DFT results

| formula | symmetry | system | theory | remark | result | lab value |
|---|---|---|---|---|---|---|
| spinel Ti₂LiO₄ | Fd-3m | - | rVV10 | - | longitudinal acoustic velocity (vL) 7.78 km s⁻¹; transverse elastic wave velocity 4.29 km s⁻¹; θ_Debye 640 K | Debye temperature = 657 K (normal spinel, ceramic, calorimetric, specific heat) |
| Sn₂RbBr₅ | I4/mcm | - | DFT-r2SCAN | - | unit-cell parameter a 8.490 Å; cell length c 15.003 Å | a = 8.433, c = 14.735 Å (tetragonal, (NH4)Pb2Br5 type, 295 K, neutron powder diffraction) |
| MnP-type PtGe | Pnma | - | BLYP | - | volume per atom 18.2 Å^3/atom | volume = 16.08 Å³/atom (diffraction) |
| Pd | Fm-3m | - | DFT-HSE06 | - | local spin moment on Pd 0.52 Bohr magnetons | - |
| rhombohedral Bi | R-3m | - | DFT-PBEsol | - | unit-cell parameter a 4.525 Å; cell length c 11.645 Å | a = 4.546, c = 11.862 Å (hexagonal axes, 298 K, asymmetric X-ray film method) |
| 3C-GaP | - | - | r2SCAN+D3 | - | longitudinal acoustic velocity (vL) 6.35 km s⁻¹; transverse elastic wave velocity 3.74 km s⁻¹; θ_Debye 452 K | longitudinal speed of sound = 6.3 km/s, transverse speed of sound = 3.75 km/s, Debye temperature = 446 K (300 K) |
| Ni₂P | P-62m | - | DFT-r2SCAN | - | ΔHf -0.48 eV per atom | formation enthalpy = -44 kcal/mol (298 K) |
| K | Im-3m | - | DFT-PBE | - | unit-cell parameter a 5.282 Å | a = 5.31 Å (bcc, 293 K) |
| fluorite-type SrCl₂ | - | - | MACE-MPA-0 (a learned potential that was trained on PBE), at its own relaxed structure and not DFT's | - | ΔHf -2.49 eV per atom | formation enthalpy = -828.9 kJ/mol (cubic, 298 K) |
| SnZrS₃ | Pnma | - | PBE+D3 | - | ω_max(Γ) with LO-TO splitting 335 cm⁻¹ | - |
| BeAl2O4 | Pnma | - | vdW-DF3-opt2 | - | isotropic modulus of rigidity 154 GPa; Young's modulus (isotropic average) 374 GPa; isotropic Poisson ratio ν 0.219; single-crystal elastic constant C11 418 GPa; single-crystal elastic constant C12 118 GPa; single-crystal elastic constant C13 105 GPa | shear modulus = 160 GPa (single crystal, aggregate average of measured single-crystal elastic constants), Young's modulus = 451 GPa (alexandrite), Poisson's ratio = 0.3 |
| body-centered cubic Rb | - | - | LAK | - | volume per atom 90.2 Å^3/atom | volume = 88.14 Å³/atom (77 K, diffraction) |
| CuAs₂O₄ | P4₂/mbc | - | BLYP | it relaxed far from the starting structure; the highest of several in any direction | ωLO(Γ) 708 cm⁻¹ | - |
| Heusler Rh2CuSn | Fm-3m | - | DFT-r2SCAN | - | unit-cell parameter a 6.154 Å | a = 6.146 Å (L21 Heusler, powder, 298 K) |
| zinc-blende GaAs | - | - | HSE06+D3 | - | unit-cell parameter a 5.611 Å | a = 5.653 Å (300 K) |
| pseudowollastonite-type SrSiO₃ | - | - | r2SCAN0 | - | calculated bandgap 7.54 eV | - |
| SnGaKSe₄ | I222 | after r2SCAN+rVV10 structural relaxation | HSE06 with spin-orbit coupling | - | calculated bandgap 2.56 eV | SnGaKSe4 (γ, cubic, Pa-3): band gap = 2.1 eV |
| MgAl2O4 spinel | Fd-3m | - | PBE0 | - | θ_Debye 857 K | Debye temperature = 862 K (300 K, from elastic constants) |
| YFe3 | R-3m | - | DFT-r2SCAN | - | unit-cell parameter a 5.189 Å; cell length c 24.343 Å | a = 5.133, c = 24.6 Å (PuNi3 type) |
| vacancy-ordered double perovskite Cs2TeBr6 | Fm-3m | - | DFT-PBEsol | - | unit-cell parameter a 10.871 Å | a = 10.869 Å (powder, synchrotron X-ray diffraction) |
| bromellite (BeO) | - | - | DFT (LDA) | the highest of several in any direction | ωLO(Γ) 1108 cm⁻¹ | zone-centre LO phonon = 32.7 THz |
| ε-SnCu₃ | Cmcm | - | r2SCAN+rVV10, corrected for spin-orbit coupling | - | ΔHf 0.01 eV per atom | SnCu3 (phase not stated): formation enthalpy = -8 kcal/mol (298 K) |
| zabuyelite (Li2CO3) | C2/c | - | DFT-r2SCAN | - | ΔHf -2.02 eV per atom | formation enthalpy = -1215.9 kJ/mol (298 K) |
| zircon-type ErPO₄ | - | - | B3LYP | - | ω_max(Γ) with LO-TO splitting 1182 cm⁻¹ | - |
| SnMgSrSe₄ | Fdd2 | - | DFT-PBE | - | ΔHf -1.10 eV per atom | - |
| triclinic Mo₂Ag₂O₇ | - | - | DFT-HSE06 | it relaxed far from the starting structure | ΔHf -1.44 eV per atom | - |
| L21 SnTiCo₂ | - | - | vdW-DF3-opt2 | - | unit-cell parameter a 6.040 Å | a = 6.073 Å (298 K) |
| gray antimony (Sb) | - | - | DFT (LDA) | - | unit-cell parameter a 4.293 Å; cell length c 10.952 Å | a = 4.308, c = 11.274 Å (rhombohedral, 298 K) |
| stibnite Sb₂S₃ | Pnma | after r2SCAN+rVV10 structural relaxation | r2SCAN+rVV10 with independent particles and G0W0's gap, where absorption reaches 1 per μm | by direct transitions alone, 0.14 eV above the indirect gap | calculated opt. band gap 2.06 eV | band gap = 1.7 eV (orthorhombic, 300 K) |
| gamma-InSe | R3m | - | r2SCAN0 | - | ΔHf -0.76 eV per atom | formation enthalpy = -118 kJ/mol (rhombohedral, 298 K) |
| diopside (MgCaSi₂O₆) | C2/c | - | PBE0 | - | unit-cell parameter a 9.782 Å; lattice parameter b 8.938 Å; cell length c 5.269 Å; ∠(a, c) 106.26 degrees | a = 9.747, b = 8.932, c = 5.249 Å (powder XRD, on the paper's own axes) |
| hexagonal close-packed Mg | - | - | DFT-PBEsol | the same as without the splitting, since it has no polar mode | ω_max(Γ) with LO-TO splitting 253 cm⁻¹ | - |